DFT results

1. BeZn2S3 [Imm2], at 9 GPa: DFT-r2SCAN V/N 16.2 Å³ per atom
2. Sr2BiSbO6 [R-3]: DFT-PBEsol V/N 14.7 Å³ per atom
3. Ca₂OBrI [C2/m, monoclinic]: SevenNet-l3i5 (machine-learned potential) V/N 29.3 Å³ per atom
4. Al₄ZnSb₄S [R3m, rhombohedral]: r2SCAN+D3(BJ)-ATM V/N 27.3 Å³ per atom
5. MgY2Ni [Cmmm]: DFT-r2SCAN V/N 23.5 Å³ per atom
6. Mo₃TiS₅Te₃ [P3m1, trigonal]: r2SCAN+D3(BJ) V/N 20.7 Å³ per atom
7. Rb₆Fr₂Te₃Se [Fmm2, orthorhombic]: DFT-HSE06 V/N 52.8 Å³ per atom
8. PbS₂ [Pnnm, orthorhombic]: DFT (LDA) V/N 26.3 Å³ per atom
9. In₂Y₂Se₅S [Cm, monoclinic], -4.5% [001] uniaxial strain: rVV10 V/N 28.5 Å³ per atom
10. Ca₃Se₂Te [P-3m1, trigonal], at 2 gigapascals: DFT (LDA) V/N 25.3 Å³ per atom
11. CuBaAs [P-6m2, hexagonal]: DFT-HSE06 V/N 25.2 Å³ per atom
12. ZrPbO₃ [Imma, orthorhombic]: optPBE-vdW V/N 14.5 Å³ per atom; vs measured: ZrPbO3 (Pbam): volume 14.25 Å³/atom (300 K, diffraction)